monoclinic MgCuInTe₂S (Cm) was studied in r2SCAN, where its density equals 4.852 g/cm³, its mean distance to the nearest neighbour equals 2.477 Å, its lattice constant a equals 14.18 Å, its lattice constant b equals 4.298 Å, its lattice constant c equals 6.052 Å and its β of the conventional cell equals 114.6 °.
Within r2SCAN, monoclinic MgAg₂Al₂ (C2/m) (+3.6% biaxial (001) strain at constant perpendicular cell length) is found to have a density of states within about 0.2 eV of the Fermi level of 0.234 states/eV per atom and a mean in-plane stress, positive in tension of 6.555 GPa.
tetragonal RbCsCaH₄ (I4mm) was studied in rev-vdW-DF2, where its hole mass (harmonic mean over directions) equals 1.116 m_e.
Within HSE06, Zr3Cu4Si2 (P-62m) is found to have a density of states within about 0.2 eV of the Fermi level of 0.295 states/eV per atom.
orthorhombic Y₂PdCdAl₄ (Amm2) was studied in OFR2 (remark: doubtful: it includes the strain energy of another functional's geometry), where its formation energy equals -0.56 eV/atom.
cubic CrAg₃Se₄ (P-43m) was studied in HSE06 (remark: doubtful: the cell isn't fully relaxed), where its magnetic moment equals 0.24 μB/atom.
Ni2GeSi (Pmn21) was studied in HSE06, where its theoretical band gap equals 0.00 eV.
Ti2Sn3S4Se6 (P3m1) (on the lattice of Hf2Sn3S4Se6) was studied in HSE06+D3(BJ), where its theoretical band gap equals 0.48 eV.
Within r2SCAN, ZnInAlSe3S (P1) (remark: doubtful) is found to have a hole mass (harmonic mean over directions) of 0.453 m_e.
Within r2SCAN, tetragonal VW₃ (P4/mmm) is found to have a resistivity at 300 K of 4.4 μΩ cm.
Within r2SCAN, orthorhombic Cs₂CaS₂ (Ibam) (in the unit cell of Cs₂CaSe₂) (remark: without LO-TO splitting) is found to have a highest zone-center phonon of 281 cm-1.
Bi2OS2 (P4/nmm) (-1.5% biaxial strain in the (110) plane) was studied in HSE06+D3, where its theoretical smallest direct gap equals 1.169 eV, its energy relative to the unstrained cell equals 5.537 meV/atom and its mean in-plane stress, positive in tension equals -2.691 GPa. Experimentally, Bi2OS2 (P4/nmm) has an optical gap of 0.99 eV (from a Tauc plot that assumes a direct transition, at an unstated temperature, by diffuse reflectance, on a powder).
tetragonal ScAu₄ (I4/m) (uniaxial strain ε = +0.8% along [110]) was studied in WC, where its density of states within about 0.2 eV of the Fermi level equals 0.282 states/eV per atom.
tetragonal HfZr₄Ag (P4/mmm) was studied in PET-OMAD-S (machine-learned potential) (remark: without LO-TO splitting), where its highest zone-center phonon equals 175 cm-1.
Within PBEsol, tetragonal NaIn₃ (I4/mmm) is found to have a formation energy of -0.09 eV/atom.
tetragonal Be₂SSe (P-4m2) (+1.6% [110] uniaxial strain, lateral dimensions fixed) was studied in r2SCAN0, where its theoretical smallest direct gap equals 4.583 eV.
orthorhombic MgHg₄STe₄ (Imm2) was studied in MACE-MPA-0 (machine-learned potential), where its bulk modulus equals 37 GPa.
Si6CSn2Ge3 (C2) was studied in HSE06, where its hole mass (harmonic mean over directions) equals 0.188 m_e and its energy of mixing from Si6CGe5 and Si6CSn5 in the C2 structure equals 15.64 meV/atom.
Within r2SCAN+D3(BJ), tetragonal AgScSnO₄ (I-4) is found to have a static dielectric constant of 7.7.
Within HSE06, orthorhombic HfRhNiCu (Pmmm) (-0.8% biaxial strain parallel to (001)) is found to have a volume of 13.8 Å³/atom.
Within HSE06, tetragonal PdNi₂Al (P4/mmm) (remark: without LO-TO splitting) is found to have a highest zone-center phonon of 291 cm-1.
Sr6AsP3 (Cm) was studied in PBEsol, where its hole mass (harmonic mean over directions) equals 0.327 m_e, its shear modulus (Hill average) equals 18.17 GPa, its Young's modulus (Hill average) equals 46.98 GPa, its highest zone-centre vibration of the computed cell equals 236.3 cm⁻¹, its energy of mixing from Sr3P2 and Sr3As2 in the P-3m1 structure equals 2.050 meV/atom and its Poisson's ratio (Hill average) equals 0.293.
BaCaSn2O6 (Imm2) was studied in TASK, where its electron effective mass equals 0.35 m_e.
YMgB4 (P6/mmm) (1 + 1 superlattice) was studied in HSE06, where its volume equals 10.8 Å³/atom.
PtCoNi2Si2 (P4mm) was studied in PET-OMat-S (machine-learned potential), where its volume equals 12.2 Å³/atom.
PdAs2 (Pa-3) was studied in LDA, where its formation energy equals -0.37 eV/atom.
monoclinic Na₂Ga₂Se₃Te (C2) was studied in HSE06, where its mean distance from the Na site to its 4 nearest neighbours equals 2.961 Å.
CuAlO2 (Pna21) was studied in PBEsol, where its theoretical band gap equals 0.63 eV.
tetragonal V₅Mo₂ (I4/mmm) (in the unit cell of Ta₅Mo₂) was studied in HSE06, where its theoretical band gap equals 0.00 eV.
rhombohedral ScAlN₂ (R-3m) (under 8 GPa pressure) was studied in r2SCAN, where its change in volume equals -3.106 %.
TiNH (F-43m) (+3% shear strain between [001] and [110]) was studied in LDA, where its lowest optical phonon at the zone centre (negative if imaginary) equals 180.8 cm⁻¹.
Within vdW-DF3-opt2, Nb3W2 (R-3m) is found to have a density of states within about 0.2 eV of the Fermi level of 0.750 states/eV per atom.